Calculated properties

According to r²SCAN+rVV10, Pb substituting for Al in Ac2VAlO6 (Fm-3m) (1 in 4) (remark: doubtful: it includes the strain energy of another functional's geometry) has an energy of substitution of 9.67 eV.
According to HSE06, a neutral Mn-on-Li antisite (site 2 of 2) in Li2AgMnCl6 (P1) (30-atom cell) has a theoretical largest energy gap near the Fermi level of 2.745 eV, a theoretical HOMO-LUMO gap of 0.484 eV, a net magnetic moment of the simulation cell (spin only) of 18 μ_B and a maximum local spin moment of 4.571 μ_B.
According to r²SCAN+D3(BJ), a neutral Ca vacancy in Ca$_2$ScAg$_3$ (P4/mmm, no. 123) (24-atom simulation cell, with respect to the elemental phases) has an E$_{form}$ of 1.92 eV.
According to GAM, MoRuAl (I4mm, no. 107) has a DOS within ~0.4 eV of E$_F$ of 0.510 states/eV per atom.
At the GFN1-xTB (tight binding) level, wurtzite AlAs shows a volume per atom of 21.7 Å³ per atom. Measurements on AlAs (F-43m) find a volume of 22.67 Å³/atom (diffraction).
According to HSE06, the CsCdInP$_2$ (100) surface (C2/m, no. 12) (20.5-Å-thick slab) has a surface energy of 0.24 J/m².
According to HSE06, a (0001) film of Mg3YCu3 (about 9 Å thick (on the ordered crystal's own axes), with Zn for the outermost Mg) has a workfunction of 3.77 eV.
According to PBEsol, a neutral Sn vacancy (6-fold site) in SrSn$_2$Te$_3$ (Pmc2$_1$, no. 26) (24-atom simulation cell, with respect to the elemental phases) has an E$_{form}$ of 0.86 eV.